{"compound": "Cs₂PoI₆", "space_group": "Fm3̄m", "experiment": "volume = 45.52 Å³/atom (diffraction)", "method": "r2SCAN+rVV10", "atomic volume [Å³/atom]": 45}
{"compound": "InAuS₂", "space_group": "P6₃/mmc", "system": "electrons as charge carriers", "method": "r2SCAN+SOC", "thermopower at 900 K for a doping level of 1e+18 cm⁻³ [μV/K]": -534, "thermopower at 900 K for a doping level of 1e+19 cm⁻³ [μV/K]": -344, "thermopower at 900 K for a doping level of 1e+20 cm⁻³ [μV/K]": -187}